perovskite CoRbF3 / hybrid DFT (HSE06) / ΔEf -2.69 eV atom⁻¹
InNaTe2 [I4/mcm] / DFT (PBEsol) / ΔEf -0.56 eV atom⁻¹
hawleyite (CdS) / PBE+D3 / ΔEf -0.64 eV atom⁻¹ [experimental value: formation enthalpy -147.6 kJ/mol (powder, 298 K, oxide melt drop solution calorimetry)]
Fe2P-type Pt2Ge / revPBE / ΔEf -0.34 eV atom⁻¹
FeCuSe2 [P-42m] / PBE0 / ΔEf -0.48 eV atom⁻¹
L12 ZrRh3 [Pm-3m] / vdW-DF-cx / ΔEf -0.71 eV atom⁻¹
chalcopyrite CuGaTe2 [I-42d] / r2SCAN0 / ΔEf -0.48 eV atom⁻¹ [experimental value: formation enthalpy -168.2 kJ/mol, or -0.4358 eV/atom]
CsSbSe2 [P21/c] / vdW-DF-cx / ΔEf -0.73 eV atom⁻¹